First-principles data

With DFT-PBEsol, we obtain for Ti$_2$CO$_2$ in I$\bar{4}$m2 (at a pressure of 6 GPa) a volume of 11 Å³/atom. With DFT-PBEsol, we obtain for Nb2O5 in P2/m (-1% uniaxial strain along [010]) a volume of 14 Å³/atom. As measured, unstrained Nb2O5 (C2/c) has a volume of 11.91 Å³/atom (diffraction). Calculations on TaCuAl in Amm2 (at a pressure of 2 GPa) with DFT-PBEsol yield a volume of 14 Å³/atom. Calculations on SnSi$_2$CGe$_2$ in Cm (+2.4% biaxial strain parallel to (001)) with DFT-PBE yield a volume of 20 Å³/atom. Calculations on KLaNb$_2$O$_6$ in P4/mmm (-0.5% biaxial strain parallel to (100)) with DFT-PBE yield a volume of 13 Å³/atom. With DFT (LDA), we obtain for Mo2C in Pbcn (at 7.5 GPa) a volume of 12 Å³/atom. Calculations on Ga$_2$InAl$_2$N$_5$ in R3m (-2% biaxial strain parallel to (0001)) with SevenNet-l3i5 (machine-learned potential) yield a volume of 10 Å³/atom. With GFN1-xTB (tight binding), we obtain for alpha-gallium oxide (-1% uniaxial deformation along [0001]) a volume of 10 Å³/atom. In the lab, unstrained Ga2O3 (C2/m) shows a volume of 10.44 Å³/atom (273 K, diffraction). With DFT-PBE, we obtain for TaW in Cmmm (-2.4% biaxial strain parallel to (100)) a volume of 17 Å³/atom. With DFT-PBEsol, we obtain for HfTiNb2N4 in P2/m (+1.5% biaxial strain in the (001) plane) a volume of 11 Å³/atom. Calculations on SiGe in P6$_3$/mmc with DFT (r2SCAN) yield a volume of 18 Å³/atom. Calculations on Cd$_2$HgSeTe$_2$ in I$\bar{4}$m2 with DFT (r2SCAN) yield a volume of 33 Å³/atom.